DFT results

According to PBEsol+D3, TeO2 (space group Pmc21) has a volume of 14.4 Å³/atom. Experiment gives TeO2 (P41212) a volume of 14.66 Å³/atom (diffraction).
According to TM, TaScMg (space group I4mm) has a resistivity times mean free path, ρλ (in the basal plane) of 18.19 10⁻¹⁶ Ω m² and a resistivity times mean free path, ρλ (along c) of 78.22 10⁻¹⁶ Ω m².
At the hybrid DFT (HSE06) level, InTlSr2Br5Cl (space group P1) (remark: doubtful: it includes the strain energy of another functional's geometry) shows an energy of mixing from Sr2TlInBr6 and Sr2TlInCl6 in the R3 structure of 0.561 meV/atom.
At the DFT (r2SCAN) level, MnLaSi2 (space group Cmcm) shows a lattice constant a of 4.282 Å, a lattice constant b of 17.68 Å, a lattice constant c of 4.166 Å, a density of 5.265 g/cm³ and a mean distance to the nearest neighbour of 2.640 Å. Measurements on it find a = 4.191, b = 17.68, c = 4.073 Å (293 K, diffraction, on the paper's own axes).
At the MACE-MPA-0 (machine-learned potential) level, Si5C3 (space group R3m) (uniaxial strain ε = -1% along [0001]) shows a volume of 12.2 Å³/atom.
At the PET-OMAD-S (machine-learned potential) level, CoN (space group F-43m) (-3% uniaxial strain along [110]) shows a lowest optical phonon at the zone centre (negative if imaginary) of 616.5 cm⁻¹.
At the BEEF-vdW level, PtRh2Sc (space group P4/mmm) shows an elastic Debye temperature of 374.0 K.
According to OFR2, PtRuMoW (space group Pmmm) (constrained to the NbMoRuPt lattice) has a density of states within about 0.2 eV of the Fermi level of 0.571 states/eV per atom and a mean Fermi velocity of 5.701 10⁵ m/s.